Simulation summary

formula	space group	case	method	remark	result	measured
CuLaO2	C2/m	-	DFT (LDA)	-	atomic volume 17.3 Å³/atom	CuLaO2 (R-3m): volume = 18.10 Å³/atom (diffraction)
gray tin (Sn)	-	under biaxial strain of +1.2% in the (111) plane	r2SCAN+rVV10	-	computed VBM–CBM gap 0.00 eV	unstrained Sn (Fd-3m): band gap = 0 eV (at an unstated temperature)
NaSbF6	Fm-3m	+3% [111] uniaxial strain	DFT (r2SCAN)	-	electron effective mass m* 0.89 m_0	-
MoNbTi2N4	Cmmm	-	r2SCAN+D3(BJ)-ATM+SOC	doubtful: it includes the strain energy of another functional's geometry	formation energy per atom -1.34 eV/atom	-
AlSrSiH	P3m1	under biaxial strain of -0.75% in the (0001) plane	DFT (PBEsol)	-	Voigt–Reuss–Hill shear modulus 44.41 GPa; VRH Young's modulus 106.1 GPa; elastic stiffness constant C11 159.1 GPa; elastic stiffness constant C12 46.60 GPa; elastic stiffness constant C13 26.85 GPa	-
VTa2CN2	Amm2	-	DFT (PBEsol)	-	formation energy per atom -0.95 eV/atom	-
alpha-quartz SiO2	P3121	-	DFT (PBEsol)	-	lowest ω_opt(Γ) (< 0 if imaginary) 121.5 cm⁻¹; lattice thermal conductivity (κ_xx + κ_yy + κ_zz)/3 at room temperature 5.140 W/(m·K); lattice thermal conductivity perpendicular to the c axis at room temperature 4.047 W/(m·K); lattice thermal conductivity κ_L along c at room temperature 7.326 W/(m·K); directionally averaged lattice thermal conductivity at room temperature without isotope scattering 5.151 W/(m·K)	thermal conductivity = 8.8 W/(m K) (quartz, 283 K, soil constituent), thermal conductivity = 7.24 W/(m K) (quartz, single crystal, in the basal plane, 273 K), thermal conductivity = 10.7 W/(m K) (α-quartz, single crystal, along c, 323 K)
bcc V	-	-	DFT (PBE)	-	atomic volume 13.5 Å³/atom	volume = 13.89 Å³/atom (diffraction)
Al3ScN4	P3m1	at the lattice parameters of GaAl3N4	GW (G₀W₀@PBE)	-	computed VBM–CBM gap 4.43 eV	-
antifluorite Rb2Te	Fm-3m	-	DFT (PBE)	doubtful	reciprocal of the direction-averaged inverse hole effective mass 2.400 m_0	-
hexagonal close-packed Y	-	pressurized to 3 GPa	DFT (r2SCAN)	-	electronic density of states near the Fermi level (within about 0.2 eV) 1.780 states/eV per atom; mean Fermi velocity ⟨v_F⟩ 2.949 10⁵ m/s; isotropically averaged Drude plasma energy 4.192 eV; ħω_p,ab 3.442 eV; Drude plasma energy ħω_p along the c axis 5.389 eV; direction-averaged resistivity scaling figure of merit (ρ_0λ) 10.25 10⁻¹⁶ Ω m²	-
cubic Mg2Si	-	under biaxial strain of -2.25% in the (001) plane	B3LYP	-	computed E_g^dir 3.101 eV	unstrained Mg2Si (Fm-3m): smallest direct gap = 2.17 eV
PtRh	P4/mmm	-	DFT (PBEsol)	-	polycrystalline longitudinal sound velocity 5.156 km/s; transverse sound velocity v_t of the polycrystalline aggregate 2.691 km/s; elastic-constant Debye temperature T_D 369.7 K	-
face-centered cubic Pb	-	-	WC	-	electronic density of states near the Fermi level (within about 0.4 eV) 0.500 states/eV per atom	-
Al2ScYN4	P4mm	-	SCAN	-	reciprocal of the direction-averaged inverse hole effective mass 0.391 m_0	-
cubic diamond (C)	-	under biaxial strain of +1.6% in the (001) plane	WC	-	electron effective mass m* 0.39 m_0	unstrained C (diamond, Fd-3m): electron mass = 0.386 m_e (single crystal, conductivity, time-resolved cyclotron resonance)